* orthorhombic Na4SiO4 (tetrasodium silicate) in Fddd: a learned potential, on a structure that the potential relaxed and DFT didn't volume after relaxation with a machine-learning interatomic potential instead of DFT 12.96 Å³ per atom, MLIP formation energy (MLIP-relaxed structure, no DFT relaxation) -2.354 eV per atom, energy relative to competing phases from a machine-learning potential, on a geometry optimized with the potential but not with DFT 25 meV/atom; vs measured: Na4SiO4 (P-1): volume 12.71 Å³/atom (diffraction), formation enthalpy -2100 kJ/mol (298 K, Kubaschewski's thermochemical tables)